1. ordered Si0.4375Ge0.5625 (P3m1), under uniaxial strain of +2.4% in the [0001] direction: HISS atomic volume 21.6 Å3/atom
2. Ru4As6BiP (Cm): r2SCAN-L conduction-band effective mass 0.84 m₀
3. MgSc3Mn2 (P4/mmm): PBEsol E_form 0.05 eV atom⁻¹
4. α-Ga4GeO8: r²SCAN a-axis lattice constant 12.22 angstrom, unit cell dimension b 3.003 angstrom, unit-cell edge length c 9.400 angstrom, crystal density 5.645 g/cc, average distance from each atom to its closest neighbor 1.850 angstrom, lattice angle β of the conventional cell 125.1 °; vs measured: a = 12.169, b = 3.005, c = 9.414 Å (diffraction, on the paper's own axes)